cubic zirconium orthosilicate (ZrSiO4) (F-43m); DFT (LDA); volume: 22.9 Å³/atom; vs experiment: ZrSiO4 (I41/amd): volume 10.93 Å³/atom (diffraction)
monoclinic AlFeMnAs (P21), +1% strain applied along the [100] axis; LAK; net magnetic moment: 1.13 μB/atom
rhombohedral MoWS4 (R3m), -2.4% equibiaxial strain in (0001); DFT (LDA); mean electron effective mass: 0.50 m_e
MgZn2SeTe2 (Imm2); DFT (PBEsol); lattice constant a: 4.253 Å; lattice constant b: 4.287 Å; lattice constant c: 18.12 Å; density: 4.919 g/cm³; mean distance to the nearest neighbour: 2.574 Å; shortest distance from Te to its first shell of neighbours: 2.619 Å